When NbAl2 [Fm-3m] is calculated with r2SCAN, the volume per atom is 20.1 Å³/atom. When Al4HfBa [F-43m] (+2% biaxial strain in the (111) plane) is calculated with PBE, the volume per atom is 21.7 Å³/atom. We ran PBE on Cu7Co3Sb3 [P63] and found that its volume per atom is 13.9 Å³/atom. When LuHfNO2 [Pmma] is calculated with r2SCAN, the volume per atom is 13.3 Å³/atom. Experimentally, CdSe (P63mc) has a volume of 28.05 Å³/atom (diffraction). When cadmium selenide [Fm-3m] is calculated with PBEsol, the volume per atom is 22.4 Å³/atom. Experimentally, Te (P3121) has a volume of 33.99 Å³/atom (diffraction). We ran r2SCAN on trigonal Te [P3121] and found that its volume per atom is 35.7 Å³/atom. When Ta6CN2 [P312] is calculated with LDA, the volume per atom is 13.1 Å³/atom. We ran PBEsol on GeSi3 [Cm] (+0.75% uniaxial strain along [100]) and found that its volume per atom is 20.9 Å³/atom. Experiment gives CdS (F-43m) a volume of 24.81 Å³/atom (diffraction). When zinc-blende cadmium sulphide is calculated with SCAN, the volume per atom is 25.3 Å³/atom. When VPtGeSi [Pm] (+1.5% biaxial strain in the (001) plane) is calculated with rev-vdW-DF2, the volume per atom is 15.7 Å³/atom. We ran MACE-MPA-0 (machine-learned potential) on Ga4InAlP4As2 [Cm] (-2% biaxial strain in the (100) plane) and found that its volume per atom is 22.0 Å³/atom. When ordered CaZr0.5Ti0.5O3 [P4/mmm] is calculated with PBEsol, the volume per atom is 12.6 Å³/atom. When BiKNa2F6 [Fm-3m] is calculated with PBEsol, the volume per atom is 20.6 Å³/atom. When Ti6AlSiC4 [P-6m2] (-0.75% biaxial strain in the (0001) plane) is calculated with MACE-MPA-0 (machine-learned potential), the volume per atom is 12.2 Å³/atom. When TaVN2 [P-6m2] (-2% biaxial strain in the (0001) plane) is calculated with PET-OMAD-S (machine-learned potential), the volume per atom is 9.3 Å³/atom. In experiments on BiO2 (P21/m) at ambient pressure, the volume is 23.80 Å³/atom (298 K, diffraction). When bismuth dioxide [P42/mnm] (at 8 GPa) is calculated with r2SCAN, the volume per atom is 14.6 Å³/atom. We ran PBEsol on InGaP2 [P3m1] and found that its volume per atom is 22.7 Å³/atom. When Ni3Al [Fm-3m] (at 6 GPa) is calculated with EAM (force field), the volume per atom is 10.3 Å³/atom. Experimentally, BP (F-43m) at ambient pressure has a volume of 11.77 Å³/atom (diffraction). When boron phosphide [P63/mmc] (at 3 GPa) is calculated with rev-vdW-DF2, the volume per atom is 14.7 Å³/atom. We ran PBEsol on B8 aluminum phosphide and found that its volume per atom is 15.9 Å³/atom. We ran PET-OMAD-S (machine-learned potential) on Ge2Si [Imma] and found that its volume per atom is 21.7 Å³/atom. We ran PBE on NaLiSn4As4 [P2/m] (-0.8% biaxial strain in the (001) plane) and found that its volume per atom is 25.4 Å³/atom. When Al3RhRu4Ti2 [P4mm] (-0.75% biaxial strain in the (110) plane) is calculated with PET-OMAD-S (machine-learned potential), the volume per atom is 13.4 Å³/atom. We ran PET-OMAD-S (machine-learned potential) on WZrN2 [R-3m] and found that its volume per atom is 10.7 Å³/atom. In the lab, Zr0.5Ti0.5Se2 (P2/m) shows a volume of 23.13 Å³/atom (diffraction). We ran PBE on ordered Zr0.5Ti0.5Se2 [P-4m2] and found that its volume per atom is 23.1 Å³/atom. When PbHfSr2O6 [Fm-3m] (at 5 GPa) is calculated with PBEsol, the volume per atom is 14.0 Å³/atom. When ordered Si0.5Ge0.5 [Pmm2] (+3% biaxial strain in the (001) plane) is calculated with r2SCAN, the volume per atom is 22.3 Å³/atom. We ran PBE+D3(BJ) on ordered SnS1.25Se0.75 [P3m1] (+1.6% biaxial strain in the (0001) plane) and found that its volume per atom is 24.1 Å³/atom. When SnHfSO [P3m1] is calculated with PBEsol, the volume per atom is 18.0 Å³/atom. When Co (Fm-3m) is measured, the volume is 11.13 Å³/atom (291 K, diffraction). We ran optB86b-vdW on β-cobalt and found that its volume per atom is 10.6 Å³/atom. When MoSSe [P-6m2] (P-6m2 order with 5% unlike pairs) is calculated with PET-OMAD-S+D3(BJ) (machine-learned potential), the volume per atom is 17.4 Å³/atom. When Al2GaIn3N6 [P3m1] is calculated with PET-OMat-S (machine-learned potential), the volume per atom is 13.5 Å³/atom.